Calculated properties

ZnSnSb2 (I-42d) (-1% uniaxial strain along [110]) was studied in PET-MAD-S 1.6+D3(BJ) (machine-learned potential), where its V/N equals 30.7 A^3/atom.
Within PBEsol, orthorhombic Ta2FeCoPt4 (Cmmm, orthorhombic) (lattice parameters set to Ta2FeCoNi4 values) (remark: without LO-TO splitting) is found to have a highest-frequency Γ mode without LO–TO splitting of 333 1/cm.
In the lab, unstrained BaZrO3 (cubic perovskite, Pm-3m) shows a smallest direct gap of 4.86 eV (UV-visible transmittance). tetragonal BaZrO3 (I4/mcm, tetragonal) ((001) biaxial strain, ε = -3%) was studied in r2SCAN, where its calculated minimum direct energy gap equals 3.951 eV.
Within HISS, orthorhombic ordered InAs0.4Sb0.6 (Imm2, orthorhombic) ((001) biaxial strain, ε = -1.5%) is found to have a V/N of 31.1 A^3/atom.
Within TM, tetragonal LiAlS2 (P-4m2, tetragonal) is found to have a calculated E_g of 3.25 eV.
Within HISS, Rb3TaSe2Po2 (Fmm2) is found to have a calculated E_g of 2.37 eV.
monoclinic TiPt2Se5Te (Cm, monoclinic) (at 6 gigapascals) was studied in HSE06+D3(BJ), where its electronic density of states near the Fermi level (within about 0.2 eV) equals 0.092 states/eV per atom.
Within HSE06, tetragonal CoAu3 (P4/mmm, tetragonal) (remark: not the ground state) is found to have a V/N of 16.5 A^3/atom.
monoclinic Cs2RbIr3S6 (Cm, monoclinic) was studied in PBEsol, where its isotropic shear modulus μ (Hill approximation) equals 41.30 GPa, its Young's modulus (Voigt–Reuss–Hill average) equals 105.1 GPa, its frequency of the highest optical mode at Γ in the computed cell equals 374.4 1/cm, its mixing energy relative to CsIrS2 and RbIrS2 in the R3m structure equals 3.122 meV per atom, its Poisson's ratio (Hill) equals 0.273 and its longitudinal wave speed c_L in a polycrystal equals 4.273 km/s.
Within HISS, Hg3ZnS4 (R3m) is found to have an electron effective mass m* of 0.12 m0.
Within r2SCAN, orthorhombic Ga2STe2 (Imm2, orthorhombic) (at 2 gigapascals) (remark: without LO-TO splitting) is found to have a highest-frequency Γ mode without LO–TO splitting of 379 1/cm.
trigonal Ag3AuSn2 (P-3m1, trigonal) was studied in PET-OMat-S (machine-learned potential), where its lowest zone-centre optic mode frequency (negative when imaginary) equals 14.53 1/cm.
cubic ordered HfAuIn0.25Ga0.75 (P-43m, cubic) (at 1 gigapascals) was studied in HSE06, where its calculated minimum direct energy gap equals 0.753 eV.
Within PET-MAD-S 1.6 (machine-learned potential), rhombohedral Cu3TaS3Te (R3m, rhombohedral) is found to have a compression modulus of 40 GPa.
Within SG4, cubic Y3AlO (Pm-3m, cubic) is found to have a lowest zone-centre optic mode frequency (negative when imaginary) of 152.1 1/cm.
In the lab, TiAu (Pm-3m) shows a volume of 17.23 Å³/atom (diffraction). Within PET-OMat-S (machine-learned potential), B11 TiAu (P4/nmm) is found to have a V/N of 17.1 A^3/atom.
orthorhombic Ta6V2CrCo3 (Immm, orthorhombic) was studied in PBEsol, where its electronic density of states near the Fermi level (within about 0.4 eV) equals 0.896 states/eV per atom, its degree of spin polarisation around E_F equals 13.95 %, its isotropic shear modulus μ (Hill approximation) equals 88.19 GPa, its Young's modulus (Voigt–Reuss–Hill average) equals 234.2 GPa, its frequency of the highest optical mode at Γ in the computed cell equals 284.5 1/cm and its largest atomic spin magnetic moment equals 0.679 Bohr magnetons.
orthorhombic BeSnPAs (I212121, orthorhombic) was studied in optPBE-vdW, where its hole conductivity effective mass (directional harmonic mean) equals 0.177 m0.
rhombohedral ordered AlAs0.75Sb0.25 (R3m, rhombohedral) was studied in MACE-MPA-0 (machine-learned potential), where its lowest zone-centre optic mode frequency (negative when imaginary) equals 49.94 1/cm.
Within PBEsol0+SOC, YSc3O6 (R-3) is found to have a calculated minimum direct energy gap of 6.659 eV.
tetragonal YRuGa5 (P4/mmm, tetragonal) was studied in HSE06 (remark: without LO-TO splitting), where its highest-frequency Γ mode without LO–TO splitting equals 259 1/cm.
Within PET-MAD-S 1.6 (machine-learned potential), Cu3AsSe3S (R3m) is found to have a V/N of 20.6 A^3/atom.
Within r2SCAN+rVV10, orthorhombic Nb5Cr (Cmmm, orthorhombic) (at 20 gigapascals) is found to have an electronic density of states near the Fermi level (within about 0.2 eV) of 1.097 states/eV per atom.
Within revTPSS, tetragonal Co2NiAl (P4/mmm, tetragonal) (at 3 gigapascals) is found to have an electronic density of states near the Fermi level (within about 0.2 eV) of 0.995 states/eV per atom, an average Fermi velocity of 1.974 10⁵ m/s, a degree of spin polarisation around E_F of -76.52 % and a largest atomic spin magnetic moment of 1.408 Bohr magnetons.